DFT-PBEsol run on MnP-type PtSi, [100] axis strained uniaxially by +1% finished: first-shell Pt bond distance (max.) = 2.902 angstrom, average Poisson strain = -0.308 %
DFT-PBE run on cubic Na3OCl (space group Pm-3m), lattice parameters set to Na3OBr values finished: nearest-neighbor distance averaged over all atoms = 2.495 angstrom, average distance from the Cl site to its 12 nearest neighbors = 3.259 angstrom
DFT-PBEsol run on Ir2CoAl3 (space group C2/m), +1.2% uniaxial strain along [010] finished: maximum local spin moment = 0.120 μ_B, elastic strain energy = 1.640 meV/atom, uniaxial stress σ (positive in tension) = 3.417 GPa
DFT-PBEsol run on PtPdTe4 (space group P21/c), -2.4% uniaxial strain along [001] finished: volume = 23.6 Å³ per atom
DFT (LDA) run on trigonal Ge2Sb2O5 (space group P-3m1) finished: formation energy per atom = -0.86 eV atom⁻¹
MACE-MPA-0 (machine-learned potential) run on W2MoSi6 (space group C222), at 4 GPa finished: volume = 13.2 Å³ per atom
r2SCAN+D3(BJ) run on moschelite (HgI) finished: volume = 35.9 Å³ per atom [experiment: volume = 34.92 Å³/atom (150 K, diffraction)]
DFT-PBEsol run on orthorhombic CuInO (space group Aem2), [100] axis strained uniaxially by -0.5% finished: length of lattice vector a = 10.40 angstrom, b = 6.321 angstrom, c = 6.020 angstrom, ρ_calc = 6.523 g/cm3, nearest-neighbor distance averaged over all atoms = 1.986 angstrom, distance from indium to the closest atom in its first coordination shell = 2.102 angstrom
r2SCAN+D4 run on cubic CaCsH3 (space group Pm-3m), +2% (111) biaxial strain, out-of-plane dimension fixed finished: static dielectric constant = 8.5
SevenNet-l3i5 (machine-learned potential) run on CuBiF4 (space group Cmmm) (remark: doubtful: it relaxed to a cell whose proportions differ from the given one's by over 8%) finished: volume = 16.0 Å³ per atom
DFT-r2SCAN run on Ti2CoCu (space group P4/mmm), +1% uniaxial strain along [100] finished: volume = 13.6 Å³ per atom
DFT-PBE run on hexagonal BaLiP (space group P-6m2) finished: ρ_calc = 3.821 g/cm3, nearest-neighbor distance averaged over all atoms = 2.835 angstrom, length of lattice vector a = 4.417 angstrom, c = 4.508 angstrom, average distance from the P site to its 3 nearest neighbors = 2.550 angstrom